HfTi2N3 (P-3m1); DFT-PBEsol; volume: 10.0 Å³ per atom
Li₂CaSiO₄ (P3₁21, #152), +1.2% uniaxial strain along [0001]; PET-OMat-S (machine-learned potential); volume: 11.0 Å³ per atom; vs experiment: unstrained Li2CaSiO4 (I-42m): volume = 10.33 Å³/atom (diffraction)
L12 PtNi₃ (Pm3̄m, #221); DFT-PBE; volume: 12.2 Å³ per atom
ReMoO₆ (P4/mmm, #123), +1% uniaxial strain along [100]; DFT-r2SCAN; volume: 13.5 Å³ per atom